Computed values

formula & space group & measured & functional & result \\
\hline
MnLiH$_{2}$F$_{6}$ & #1 & - & r2SCAN+rVV10 & calculated direct band gap 3.13 eV \\
aluminium nitride (AlN) & #136 & AlN (F-43m): smallest direct gap = 5.93 eV (film, spectroscopic ellipsometry) & DFT-HSE06 & calculated direct band gap 5.20 eV \\
YMg2NbO6 & R3 & - & DFT-HSE06 & calculated direct band gap 5.43 eV \\
Cu$_{2}$Li$_{4}$Se$_{3}$ & #164 & - & r2SCANh & calculated direct band gap 2.08 eV; crystallographic density D$_{x}$ 4.31 g/cc; signed distance to the hull of all other phases (positive above) 16 meV atom⁻¹ \\